Simulation summary

## AuSnSb2 (I-42d), In substituting for Sn, 1 in 8
LDA results
density of states within about 0.4 eV of the Fermi level: 0.459 states/eV per atom

## Cr4N (Fdd2), (010) surface, 4.6 Å film
PBEsol results
remark: doubtful
magnetic moment: 0.2 μB per atom

## tetragonal ordered In$_{0.4}$Al$_{0.6}$Sb (100) surface (I$\bar{4}$m2, no. 119), 4.5 Å thick
HSE06 results
calculated smallest direct gap: 1.789 eV

## Pd4Cu (I4/mmm), Ag substituting for Cu, 1 in 5
r²SCAN results
density of states within about 0.4 eV of the Fermi level: 1.403 states/eV per atom

## hexagonal Co$_5$Al (P$\bar{6}$2m, no. 189)
TM results
magnetic moment: 1.2 μB per atom

## tetragonal La$_2$Rh$_2$Pd (100) surface (P4/mbm, no. 127), 3.7 Å thick
r2SCAN+SOC results
density of states within about 0.2 eV of the Fermi level: 0.509 states/eV per atom

## monoclinic BaSeP$_2$O$_8$ (C2/m, no. 12)
BLYP+D3 results
formation energy: -2.0 eV per atom

## orthorhombic VWMoGe$_6$ (100) surface (Fmm2, no. 42), 7.0 Å thick
r²SCAN results
work function: 4.2 eV

## hexagonal LaIr (P6$_3$/mmc, no. 194)
HSE12s results
density of states within about 0.4 eV of the Fermi level: 0.336 states/eV per atom

## rhombohedral InAl$_5$As$_6$ (R3, no. 146), neutral vacant As site (site 1 of 4), calculated in a cell of 24 atoms
r²SCAN results
mean outward shift of the defect site's first shell of neighbours: -0.186 Å
largest shift of a host atom: 0.290 Å

## tetragonal SrTiPt$_2$Al (I$\bar{4}$m2, no. 119)
r²SCAN results
density of states within about 0.4 eV of the Fermi level: 0.868 states/eV per atom

## Pd3CuSe6 (R3), S substituting for Se (site 1 of 2), 1 in 24
r2SCAN+rVV10 results
density of states within about 0.4 eV of the Fermi level: 0.419 states/eV per atom

## rhombohedral TiNiO$_3$ (R3c, no. 161)
PBEsol results
remark: not the ground state
magnetic moment: 0.4 μB per atom
expt.: TiNiO3 (R-3): saturation moment per atom 0.446 μB (in a saturating field, 1.5 K, pulsed-field magnetisation)

## rock-salt MnN (Fm$\bar{3}$m, no. 225)
r²SCAN results
remark: not the ground state
lattice constant a: 4.196 Å

## monoclinic Ca$_3$Hg$_2$As$_3$P (Cm, no. 8)
HSE06 results
volume: 24 Å³ per atom

## orthorhombic ZnO (010) surface (Pbca, no. 61), 9.6 Å thick
PBEsol results
calculated band gap: 1.3 eV
expt.: bulk ZnO (phase not stated): band gap 3.4 eV (Zn-excess phosphor)